Calculated properties

When a (110) slab of zinc-blende ZnS (5.7 Å slab) is calculated with DFT (PBEsol), the VBM depth below vacuum is 5.98 eV. Measurements on it find an ionisation energy of 7.5 eV ((110) face, photoemission).

When a (11-20) slab of ScCuTe2 in #156 (6.4 Å slab) is calculated with r2SCAN meta-GGA, the VBM depth below vacuum is 5.03 eV.

When a (11-20) slab of SnSi2Ge3 in #156 (H-capped slab of thickness 8.1 Å) is calculated with DFT-LDA, the VBM depth below vacuum is 4.62 eV.

We ran HSE06@PBE on a (0001) slab of rh-In2O3 (9.8 Å slab) and found that its VBM depth below vacuum is 7.48 eV. In the lab, In2O3 (Ia-3) shows an ionisation energy of 8.15 eV.

When the (11-20) surface of PbSnO2 in R3m (3.8 Å film) is calculated with DFT-LDA, the VBM depth below vacuum is 4.96 eV.

When S_Cl in a sheet of V2Cl3Br3 (S doping level: 16.7%) is calculated with LDA+U (remark: doubtful: the cells may differ in a second way, such as a distortion that only some of them made, so their differences needn't come from the stated change), the VBM depth below vacuum is 6.91 eV.

When the (10-10) surface of Pb3SeTe2 in P-3m1 (7.8 Å film) is calculated with DFT (PBEsol), the VBM depth below vacuum is 4.70 eV.

We ran DFT (PBE) on a (10-10) slab of Sc2AlN3 in #164 (8.1 Å slab) and found that its VBM depth below vacuum is 3.91 eV.